{"formula": "yttrium tungstate", "sg": "C2/c", "xc": "r2SCAN0", "calculated minimum direct band gap [eV]": 7.18, "density ρ [g/cm3]": 5.18, "formation energy with respect to competing phases [meV atom⁻¹]": 35, "measured": "Y2W3O12 (Pbcn): density = 4.4 g/cm³"}
{"formula": "CdP", "sg": "Pbca", "xc": "HSE06", "calculated minimum direct band gap [eV]": 1.32}
{"formula": "YHSe", "sg": "P-6m2", "xc": "r²SCAN", "calculated minimum direct band gap [eV]": 2.35}
{"formula": "BiNaSe2", "sg": "R-3m", "xc": "HSE06", "calculated minimum direct band gap [eV]": 1.83, "calculated electronic band gap Eg with SOC included [eV]": 1.08}
{"formula": "NbAlBe2O6", "sg": "R-3", "xc": "HSE06", "calculated minimum direct band gap [eV]": 4.92}
{"formula": "GeSiAs2", "sg": "P3m1", "xc": "HSE06", "calculated minimum direct band gap [eV]": 1.41}
{"formula": "trithorium tetranitride", "sg": "I-43d", "xc": "r²SCAN", "calculated minimum direct band gap [eV]": 2.19}
{"formula": "Zr6BeCl12", "sg": "R-3", "xc": "HSE06", "calculated minimum direct band gap [eV]": 1.71}
{"formula": "stannous sulfide", "sg": "P-43m", "xc": "HSE06", "calculated minimum direct band gap [eV]": 0.95, "measured": "SnS (alpha-SnS, orthorhombic Pnma): smallest direct gap = 1.39 eV (single crystal, 27 K, spectroscopic ellipsometry)"}
{"formula": "NiBiPb6TlSi6O21", "sg": "R-3", "xc": "HSE06", "calculated minimum direct band gap [eV]": 3.66}
{"formula": "Bi8SiF6", "sg": "P1", "xc": "HSEsol", "calculated minimum direct band gap [eV]": 0.79, "density ρ [g/cm3]": 8.21, "formation energy with respect to competing phases [meV atom⁻¹]": 79}
{"formula": "trirutile zinc antimonate", "xc": "r²SCAN", "calculated minimum direct band gap [eV]": 1.66, "measured": "band gap = 3.35 eV (powder, UV-vis diffuse reflectance)"}
{"formula": "hollandite V4KO8", "xc": "HSE06", "calculated minimum direct band gap [eV]": 1.78, "density ρ [g/cm3]": 4.25, "formation energy with respect to competing phases [meV atom⁻¹]": 24}
{"formula": "ZnNb4S8", "sg": "F-43m", "xc": "HSE06", "calculated minimum direct band gap [eV]": 0.53}
{"formula": "ZnHg4As2Br4", "sg": "I-4", "xc": "HSE06", "calculated minimum direct band gap [eV]": 2.56}
{"formula": "Ge5P12Se5", "sg": "P2_1/m", "xc": "HSE06", "calculated minimum direct band gap [eV]": 1.11}
{"formula": "MgAg2Te2", "sg": "R-3m", "xc": "HSE06+D3", "calculated minimum direct band gap [eV]": 1.37, "density ρ [g/cm3]": 6.90, "formation energy with respect to competing phases [meV atom⁻¹]": 23}
{"formula": "LiAlTiO4", "sg": "Imma", "xc": "HSEsol", "calculated minimum direct band gap [eV]": 4.42, "density ρ [g/cm3]": 3.63, "formation energy with respect to competing phases [meV atom⁻¹]": 35}
{"formula": "AgSi2AsP2", "sg": "Cc", "xc": "r²SCAN", "calculated minimum direct band gap [eV]": 0.18}
{"formula": "NbPaO5", "sg": "C2/m", "xc": "HSE06", "calculated minimum direct band gap [eV]": 4.42}
{"formula": "SnSbSe2F", "sg": "P2_1/m", "xc": "HSE06+D3", "calculated minimum direct band gap [eV]": 1.76, "density ρ [g/cm3]": 5.72}
{"formula": "FeOHF", "sg": "R3m", "xc": "HSE06", "calculated minimum direct band gap [eV]": 3.54}
{"formula": "Ag3Hg2AsI4", "sg": "I-4m2", "xc": "HSE06", "calculated minimum direct band gap [eV]": 1.18, "calculated electronic band gap Eg with SOC included [eV]": 0.96}
{"formula": "HgCs2GeTe4", "sg": "C2/c", "xc": "r2SCAN+rVV10", "calculated minimum direct band gap [eV]": 0.81}
{"formula": "AlIn2AgO5", "sg": "P-6m2", "xc": "HSE06", "calculated minimum direct band gap [eV]": 3.36, "calculated electronic band gap Eg with SOC included [eV]": 2.35}
{"formula": "SrMgTe2O6", "sg": "Pnma", "xc": "r²SCAN", "calculated minimum direct band gap [eV]": 2.68}
{"formula": "Zr3GeO8", "sg": "I-42m", "xc": "r²SCAN", "calculated minimum direct band gap [eV]": 4.77}
{"formula": "BaGeAs2O6", "sg": "R-3", "xc": "HSE06", "calculated minimum direct band gap [eV]": 4.08, "density ρ [g/cm3]": 5.25}
{"formula": "In2ZnAg2S5", "sg": "Cm", "xc": "HSE06", "calculated minimum direct band gap [eV]": 1.24}
{"formula": "mercury(I) tungstate", "sg": "C2/c", "xc": "r2SCANh", "calculated minimum direct band gap [eV]": 2.96, "calculated electronic band gap Eg with SOC included [eV]": 2.81, "density ρ [g/cm3]": 9.44, "formation energy with respect to competing phases [meV atom⁻¹]": -35}
{"formula": "TiCrO2N", "sg": "Cc", "xc": "PBEsol", "calculated minimum direct band gap [eV]": 0.83}
{"formula": "Hf4Na2Cs2Ge3O16", "sg": "Cmm2", "xc": "r2SCANh", "calculated minimum direct band gap [eV]": 4.97, "density ρ [g/cm3]": 4.49}